Calculated properties

Within HSE06+D3, C14H6Mn2O6 in P-1 is found to have a cell volume per atom of 12.1 Å³ per atom. Measurements on C14H6Mn2O6 (P-1) find a volume of 12.14 Å³/atom (150 K, diffraction).
Within EAM (force field), W3Pb in Pm-3n ((111)-plane biaxial strain: +1%) is found to have a cell volume per atom of 19.1 Å³ per atom.
La2AgSi in Fm-3m was studied in DFT (PBEsol), where its cell volume per atom equals 25.4 Å³ per atom.
Within SevenNet-l3i5 (machine-learned potential), Ni5In3 in Cmmm ((010)-plane biaxial strain: +0.8%) is found to have a cell volume per atom of 14.5 Å³ per atom.
C4H3IN2 in Pnma was studied in rVV10, where its cell volume per atom equals 13.0 Å³ per atom.
Within HSEsol, Ca2PdPt5Al4 in Cmmm is found to have a cell volume per atom of 17.3 Å³ per atom.
Within EAM (force field), WPt4 in I4/m (-1.2% biaxial strain in the (110) plane) is found to have a cell volume per atom of 15.6 Å³ per atom.
Within HSE06+D3(BJ), C6H6N2OS2 in P2_1 is found to have a cell volume per atom of 11.3 Å³ per atom. As measured, it has a volume of 11.79 Å³/atom (203 K, diffraction).
Within PET-OMat-S (machine-learned potential), PdAg6 in R-3m is found to have a cell volume per atom of 17.5 Å³ per atom.
Within HSE06 hybrid DFT, PtIn2GeO6 in R3 (+2.4% uniaxial strain along [0001]) is found to have a cell volume per atom of 11.9 Å³ per atom.
Within DFT (PBEsol), Mg2Cd3InCu2 in C222 is found to have a cell volume per atom of 18.0 Å³ per atom.
CdZnO2 in P3m1 (uniaxial strain ∥ [1-100]: +0.5%) was studied in MACE-MPA-0 (machine-learned potential), where its cell volume per atom equals 14.6 Å³ per atom.
Within EAM (force field), Pd2Co3Pt2Ni in I-4m2 is found to have a cell volume per atom of 12.9 Å³ per atom.
Within r2SCAN meta-GGA, Cd2HgZnTe4 in Cm is found to have a cell volume per atom of 33.5 Å³ per atom.
CClN in Pmmn was studied in r2SCAN+D3(BJ), where its cell volume per atom equals 19.2 Å³ per atom. Measurements on it find a volume of 21.63 Å³/atom (diffraction).
KTlO in C2/m (+1.6% uniaxial strain along [100]) was studied in PET-OMat-S (machine-learned potential), where its cell volume per atom equals 25.2 Å³ per atom. In experiments on unstrained KTlO (C2/m), the volume is 23.41 Å³/atom (diffraction).
Ag9Li in Pmmm was studied in HSE06 hybrid DFT, where its cell volume per atom equals 17.5 Å³ per atom.
Within MACE-MPA-0 (machine-learned potential), ScHf3C2O2 in P3m1 is found to have a cell volume per atom of 12.4 Å³ per atom.
Within r2SCAN+D3(BJ)-ATM, C7H6ClN3O4S2 in P1 (+0.5% biaxial strain in the (001) plane) is found to have a cell volume per atom of 11.4 Å³ per atom. When unstrained C7H6ClN3O4S2 (P1) is measured, the volume is 11.34 Å³/atom (130 K, diffraction).
A15 Cr3Ir ((001)-plane biaxial strain: +1.5%) was studied in r2SCAN meta-GGA, where its cell volume per atom equals 12.4 Å³ per atom. Experimentally, unstrained Cr3Ir (Pm-3n) has a volume of 12.71 Å³/atom (diffraction).
CrTe2 in C2/m (parallel spins) was studied in DFT (PBEsol), where its cell volume per atom equals 24.3 Å³ per atom.
MnFe2Pd2Ni7 in Pmm2 ((001)-plane biaxial strain: +1.5%) was studied in MACE-MPA-0 (machine-learned potential), where its cell volume per atom equals 12.3 Å³ per atom.
Within SevenNet-l3i5 (machine-learned potential), Ca2Sn4BiSb3 in Pm (at p = 2 GPa) is found to have a cell volume per atom of 27.7 Å³ per atom.
Within r2SCAN+D3(BJ)-ATM, Y3Sc3Al2N8 in R3m (uniaxial strain ∥ [1-100]: +1.5%) is found to have a cell volume per atom of 11.8 Å³ per atom.
Within DFT (PBEsol), Be2Zn3S3Te2 in R3m is found to have a cell volume per atom of 20.5 Å³ per atom.
Ag3Cu5 in P2/m ((001)-plane biaxial strain: +3%) was studied in PET-OMat-S (machine-learned potential), where its cell volume per atom equals 14.3 Å³ per atom.
Within r2SCAN+D3(BJ), HgTe in P-3m1 is found to have a cell volume per atom of 34.3 Å³ per atom. Experimentally, HgTe (F-43m) has a volume of 33.70 Å³/atom (diffraction).
Cs2Ag2ZrSe4 in C222 was studied in HSE06 hybrid DFT, where its cell volume per atom equals 32.9 Å³ per atom.
Within DFT (PBEsol), CoAl5 in P4/mmm is found to have a cell volume per atom of 14.6 Å³ per atom.
Within SevenNet-l3i5 (machine-learned potential), LaScAl4 in Pmma is found to have a cell volume per atom of 20.6 Å³ per atom.
AlAsS4 in I-4 was studied in DFT (PBEsol), where its cell volume per atom equals 23.3 Å³ per atom.
YAgCuGa in F-43m was studied in r2SCAN meta-GGA, where its cell volume per atom equals 18.0 Å³ per atom.